Ba1 Ca4 P2 Sb2 Sr1 (space group I4mm) was studied in HSE06, where its lattice constant a equals 7.460 Å, its lattice constant c equals 13.23 Å, its density equals 3.115 g/cm³ and its mean distance to the nearest neighbour equals 2.897 Å.
4H-germanium carbide was studied in r2SCAN, where its lattice constant a equals 3.225 Å, its lattice constant c equals 10.57 Å, its density equals 5.904 g/cm³, its mean distance to the nearest neighbour equals 1.976 Å, its shortest distance from C to its first shell of neighbours equals 1.975 Å and its longest distance from C to its first shell of neighbours equals 1.988 Å.
Within r2SCAN, ScInGaCrO6 (space group R3) is found to have a lattice constant a of 5.188 Å, a lattice constant c of 14.04 Å, a density of 5.746 g/cm³ and a mean distance to the nearest neighbour of 1.991 Å.
Within r2SCAN+D3(BJ), Hf2 S4 Se6 Sn3 (space group P3m1) is found to have a lattice constant a of 3.734 Å, a lattice constant c of 30.51 Å, a density of 5.926 g/cm³, a mean distance to the nearest neighbour of 2.631 Å, a shortest distance from Hf to its first shell of neighbours of 2.560 Å and a longest distance from Hf to its first shell of neighbours of 2.661 Å.
C1 Hf2 N4 Ti3 (space group I4mm) was studied in PBEsol, where its lattice constant a equals 3.083 Å, its lattice constant c equals 21.84 Å, its density equals 9.095 g/cm³, its mean distance to the nearest neighbour equals 2.110 Å, its shortest distance from C to its first shell of neighbours equals 2.092 Å and its longest distance from C to its first shell of neighbours equals 2.191 Å.
Within rev-vdW-DF2, Hf3 S5 Te3 Zr1 (space group P3m1) is found to have a lattice constant a of 3.726 Å, a lattice constant c of 24.88 Å, a density of 6.492 g/cm³ and a mean distance to the nearest neighbour of 2.633 Å.
Within PBEsol, rhombohedral holmium oxide fluoride is found to have a lattice constant a of 3.774 Å, a lattice constant c of 18.81 Å, a density of 8.584 g/cm³ and a mean distance to the nearest neighbour of 2.295 Å. In experiments on it, a = 3.804, c = 18.935 Å (powder X-ray diffraction). In experiments on HoOF (phase not stated), the density is 8.4 g/cm³.
CO2 (space group P42/mnm) (at 1 GPa) was studied in HSE06+D3 (remark: doubtful: two programs disagree under rVV10), where its lattice constant a equals 4.186 Å and its change in volume equals -9.247 %.
Ba2 Hf1 S1 Se1 Te2 (space group Immm) was studied in HSE06, where its lattice constant a equals 4.965 Å, its lattice constant b equals 5.199 Å, its lattice constant c equals 17.52 Å, its density equals 6.017 g/cm³, its mean distance to the nearest neighbour equals 2.888 Å and its shortest distance from S to its first shell of neighbours equals 2.482 Å.
Within HSE06+D3, Cd1 F1 O2 Sb1 (space group P21/m) (+2% uniaxial strain along [010]) is found to have a lattice constant a of 5.338 Å, a lattice constant b of 4.009 Å, a lattice constant c of 7.376 Å, a density of 6.058 g/cm³, a mean distance to the nearest neighbour of 2.051 Å and a shortest distance from O to its first shell of neighbours of 1.958 Å.
Sn2Ge2SSe3 (space group I4/mmm) (at 2 GPa) was studied in r2SCAN, where its lattice constant a equals 5.711 Å, its lattice constant c equals 11.47 Å, its density equals 5.786 g/cm³, its mean distance to the nearest neighbour equals 2.831 Å, its shortest distance from S to its first shell of neighbours equals 2.790 Å and its longest distance from S to its first shell of neighbours equals 2.856 Å.
perovskite manganese metatitanate was studied in r2SCAN (remark: not the ground state), where its lattice constant a equals 5.338 Å, its lattice constant b equals 7.490 Å, its lattice constant c equals 5.148 Å, its density equals 4.866 g/cm³ and its mean distance to the nearest neighbour equals 1.993 Å. Experiment gives MnTiO3 (R-3) a density of 4.53 g/cm³ (pycnometry).
Within r2SCAN+D3(BJ), C10H8I2F2N2Pt (space group P-1) (at 0.5 GPa) is found to have a lattice constant a of 6.693 Å, a lattice constant b of 7.564 Å, a lattice constant c of 7.994 Å, a density of 3.325 g/cm³, a mean distance to the nearest neighbour of 1.304 Å and a mean distance from the I site to its first shell of neighbours of 2.616 Å.
Within r2SCAN, Ga7 P4 Sb3 (space group R3m) is found to have a lattice constant a of 4.063 Å, a lattice constant c of 69.85 Å, a density of 4.875 g/cm³ and a mean distance to the nearest neighbour of 2.429 Å.
Within PBEsol, V5MoSi2 (space group P-4m2) is found to have a lattice constant a of 4.682 Å, a lattice constant c of 4.727 Å, a density of 6.519 g/cm³ and a mean distance to the nearest neighbour of 2.408 Å.
Within r2SCAN, Pb1 Pd5 Sn1 (space group P4/mmm) (+1% uniaxial strain along [001]) is found to have a lattice constant a of 4.034 Å, a lattice constant c of 7.727 Å, a density of 11.33 g/cm³, a mean distance to the nearest neighbour of 2.788 Å, a shortest distance from Pb to its first shell of neighbours of 2.780 Å and a longest distance from Pb to its first shell of neighbours of 2.780 Å.
Br6 Mn1 Ru1 (space group C2/m) (-0.8% biaxial strain in the (010) plane) was studied in r2SCAN+rVV10, where its lattice constant a equals 6.381 Å, its lattice constant b equals 11.28 Å, its lattice constant c equals 6.358 Å, its density equals 4.908 g/cm³, its mean distance to the nearest neighbour equals 2.495 Å and its shortest distance from Br to its first shell of neighbours equals 2.444 Å.
Hf1 Te8 Ti1 Zr2 (space group P2/m) (at 2 GPa) was studied in r2SCAN+D3(BJ), where its lattice constant a equals 6.704 Å, its lattice constant b equals 3.875 Å, its lattice constant c equals 12.96 Å, its density equals 7.054 g/cm³, its mean distance to the nearest neighbour equals 2.830 Å and its shortest distance from Hf to its first shell of neighbours equals 2.841 Å.
K2Ti2O5 (space group C2/m) was studied in r2SCAN, where its lattice constant a equals 11.38 Å, its lattice constant b equals 3.787 Å, its lattice constant c equals 6.628 Å, its density equals 2.997 g/cm³, its mean distance to the nearest neighbour equals 2.013 Å and its β of the conventional cell equals 99.75 °.
Within HSE06, CdPb4Se5 (space group I4/mmm) (+2% biaxial strain in the (110) plane) is found to have a lattice constant a of 4.371 Å, a lattice constant c of 30.84 Å, a density of 7.533 g/cm³, a mean distance to the nearest neighbour of 2.868 Å, a shortest distance from Se to its first shell of neighbours of 2.749 Å and a longest distance from Se to its first shell of neighbours of 3.476 Å.
Within r2SCAN, HgPb3Se2Te2 (space group Cmmm) is found to have a lattice constant a of 8.735 Å, a lattice constant b of 13.01 Å, a lattice constant c of 4.353 Å, a density of 8.293 g/cm³, a mean distance to the nearest neighbour of 3.038 Å and a shortest distance from Te to its first shell of neighbours of 2.958 Å.
Pt8 Rh1 (space group I4/mmm) (+0.75% uniaxial strain along [001]) was studied in r2SCAN, where its lattice constant a equals 8.307 Å, its lattice constant c equals 3.949 Å, its density equals 20.27 g/cm³, its mean distance to the nearest neighbour equals 2.750 Å, its shortest distance from Pt to its first shell of neighbours equals 2.745 Å and its longest distance from Pt to its first shell of neighbours equals 2.805 Å.
B1 S2 Se1 Y4 (space group Cmmm) was studied in r2SCAN, where its lattice constant a equals 7.977 Å, its lattice constant b equals 11.13 Å, its lattice constant c equals 3.897 Å, its density equals 4.892 g/cm³ and its mean distance to the nearest neighbour equals 2.691 Å.
A sheet of TaMoS2Se2 was studied in PBEsol, where its lattice constant a equals 3.295 Å, its lattice constant b equals 5.717 Å, its mean distance to the nearest neighbour equals 2.456 Å and its height between the outermost atoms equals 3.222 Å.